Calculated properties

Task: estimate the DFT (PBEsol) result for ordered In₁.₅Al₀.₅O₃ [#146].
Answer: volume 12 Å3/atom

Experimentally, TlInTe2 (I4/mcm) has a volume of 32.38 Å³/atom (diffraction).
Q: What does r2SCAN meta-GGA give for tetragonal thallium indium ditelluride?
A: The volume is 34 Å3/atom.